Calculated properties

DFT-PBEsol run on Nb8Pd (#69) (remark: without LO-TO splitting) finished: top zone-centre optical mode = 215 cm^-1
PET-OMat-S (machine-learned potential) run on Eu3MgPt4 (#123) (remark: without LO-TO splitting) finished: top zone-centre optical mode = 249 cm^-1
DFT-PBEsol run on Cu2PbSeS2 (#9) (remark: without LO-TO splitting) finished: top zone-centre optical mode = 300 cm^-1
MACE-MPA-0 (machine-learned potential) run on Ta3RhFe2Al3 (#189) (remark: without LO-TO splitting) finished: top zone-centre optical mode = 330 cm^-1
HSE06+D3(BJ) run on SbPOCl8 (#62), at 1 GPa (remark: without LO-TO splitting) finished: top zone-centre optical mode = 1174 cm^-1
SevenNet-l3i5 (machine-learned potential) run on CoCu3Al (I4mm) (remark: doubtful: it relaxed to a cell whose proportions differ from the given one's by over 8%; without LO-TO splitting) finished: top zone-centre optical mode = 289 cm^-1
PET-OMat-S (machine-learned potential) run on Ba2MnN3 (#2) (remark: without LO-TO splitting) finished: top zone-centre optical mode = 746 cm^-1
DFT-PBEsol run on 36H-SiC, biaxial ε∥ = +1%, (0001) plane (remark: without LO-TO splitting) finished: top zone-centre optical mode = 939 cm^-1; vs measured: unstrained SiC (3-layer polytype, F-43m): highest zone-centre phonon = 795 cm⁻¹ (Raman)
DFT-PBEsol run on LaNiO6Br (#149) (remark: not the ground state; without LO-TO splitting) finished: top zone-centre optical mode = 628 cm^-1
DFT (LDA) run on TiAu (Pm-3m), on the lattice of WAu (remark: doubtful; without LO-TO splitting) finished: top zone-centre optical mode = 154 cm^-1
MACE-MPA-0 (machine-learned potential) run on Mn5PtCo6 (Cmmm) (remark: without LO-TO splitting) finished: top zone-centre optical mode = 257 cm^-1
MACE-MPA-0 (machine-learned potential) run on Ta2Ni2Al (#127) (remark: without LO-TO splitting) finished: top zone-centre optical mode = 282 cm^-1
DFT-PBEsol run on TaV7 (I4/mmm) (remark: without LO-TO splitting) finished: top zone-centre optical mode = 263 cm^-1
PET-OMat-S+D3(BJ) (machine-learned potential) run on MgHgZn4Te6 (#156) (remark: without LO-TO splitting) finished: top zone-centre optical mode = 290 cm^-1
BLYP run on BaSr2SnO (#123) (remark: without LO-TO splitting) finished: top zone-centre optical mode = 233 cm^-1
PET-OMat-S (machine-learned potential) run on Mn8Ru3Pd (#123) (remark: without LO-TO splitting) finished: top zone-centre optical mode = 269 cm^-1
PET-OMat-S (machine-learned potential) run on HgPb2SnS4 (C2/m) (remark: without LO-TO splitting) finished: top zone-centre optical mode = 223 cm^-1
HSE06+D3(BJ) run on C4H6I2N2Zn (#63), at 8 GPa (remark: without LO-TO splitting) finished: top zone-centre optical mode = 3322 cm^-1
PET-OMat-S (machine-learned potential) run on Ag2AuIn (#123) (remark: without LO-TO splitting) finished: top zone-centre optical mode = 135 cm^-1
DFT-HSE06 run on L12 TiPd3, biaxial ε∥ = +2.4%, (111) plane (remark: without LO-TO splitting) finished: top zone-centre optical mode = 215 cm^-1
MACE-MPA-0 (machine-learned potential) run on CuInSnSe4 (Imma) (remark: without LO-TO splitting) finished: top zone-centre optical mode = 192 cm^-1
SevenNet-l3i5 (machine-learned potential) run on K2GeBr6 (I4/m) (remark: without LO-TO splitting) finished: top zone-centre optical mode = 216 cm^-1
SevenNet-0 (machine-learned potential) run on Rh3AgCu4 (Cm) (remark: without LO-TO splitting) finished: top zone-centre optical mode = 249 cm^-1
SevenNet-0 (machine-learned potential) run on Ag5Al4 (#2) (remark: without LO-TO splitting) finished: top zone-centre optical mode = 262 cm^-1